Simulation summary

Rh₄ZrHfMg₂ (P4/mmm, No. 123)
functional: PBEsol
phonon-limited resistivity at 300 K: 11.4 μΩ cm

Pt₃PdTe₄ (C2/m, No. 12)
functional: optB88-vdW
calculated band gap: 0.00 eV

La2Ni2I (P-6m2)
functional: MACE-MPA-0 (machine-learned potential)
formation energy: -0.79 eV/atom

CsOsF6 (R-3), -3% uniaxial strain along [1-100]
functional: r²SCAN
remark: without LO-TO splitting
highest zone-center phonon frequency: 676 cm-1

Hf3RuIn2 (P4/mmm)
functional: PET-OMAD-S (machine-learned potential)
elastic constant C44: 51.95 GPa
Poisson's ratio (Hill average): 0.333
longitudinal speed of sound in a polycrystal: 3.717 km/s
transverse speed of sound in a polycrystal: 1.860 km/s
elastic Debye temperature: 230.0 K

zincite (ZnO), -0.5% [11̄00] uniaxial strain
functional: HISS
calculated band gap: 3.47 eV
measured: unstrained ZnO (wurtzite, P63mc): band gap = 3.38 eV

SrPb5S6 (C2/m)
functional: PET-OMat-S (machine-learned potential)
volume: 27.3 Å³/atom

Sn₂ZnMgAs₄ (Pc, No. 7)
functional: r²SCAN
formation energy: -0.33 eV/atom

TiNa₂K₂Te₄ (C222, No. 21), +2% equibiaxial strain in (100)
functional: HISS
calculated band gap: 2.49 eV

ordered Cd₀.₅Hg₀.₅S (Pmc2₁, No. 26)
functional: r²SCAN
calculated band gap: 0.70 eV

Al₂Mg₂S₃Te₂ (P3̄m1, No. 164), P = 3 GPa
functional: HSE06+BSE
refractive index at 589 nm with excitons: 2.795

In6N3PAs2 (P31m)
functional: PET-MAD-S 1.6 (machine-learned potential)
remark: without LO-TO splitting
highest zone-center phonon frequency: 508 cm-1

BiTaTi₂ (P4/mmm, No. 123)
functional: PBEsol
elastic Debye temperature: 314.9 K

Lu₃AsS₂ (P3̄m1, No. 164)
functional: r²SCAN
resistivity times mean free path, ρλ (along c): 17.80 10⁻¹⁶ Ω m²

MgSe (P42/mnm), +1.6% biaxial strain in the (100) plane, other dimensions held
functional: CHGNet 0.3.0 (machine-learned potential)
energy relative to the unstrained cell: 3.601 meV/atom
mean in-plane stress, positive in tension: 1.774 GPa

ZnFeCo₂ (P4/mmm, No. 123)
functional: LDA
calculated band gap: 0.00 eV

Mg₂PtSrSi (I4mm, No. 107)
functional: optB88-vdW
density of states within about 0.2 eV of the Fermi level: 0.416 states/eV per atom

B₂PSb (R3m, No. 160), +3% equibiaxial strain in (0001)
functional: r²SCAN
calculated band gap: 0.70 eV

MoTaN (P4/nmm, No. 129)
functional: LDA
formation energy: -1.05 eV/atom

TiGeO₄ (I4̄m2, No. 119)
functional: r²SCAN
calculated smallest direct gap: 3.058 eV

Ru₂HfSi (Fm3̄m, No. 225)
functional: r²SCAN
remark: without LO-TO splitting
highest zone-center phonon frequency: 250 cm-1

Pb3ZnSeTe3 (Pm)
functional: PBEsol
remark: doubtful: the gap is so narrow that the bands may be crossed or inverted
calculated band gap: 0.10 eV

SnZrHf (I4mm, No. 107)
functional: OFR2
calculated band gap: 0.00 eV

MoGeC₂ (P3m1, No. 156)
functional: HSE06
formation energy: 0.54 eV/atom